KTi(SO4)2·H2O (P21/m): calculated and measured properties

Volume
- lab: 11.88 Å³/atom (150 K, diffraction)
- calculated, r2SCAN+U: 12.02 Å³/atom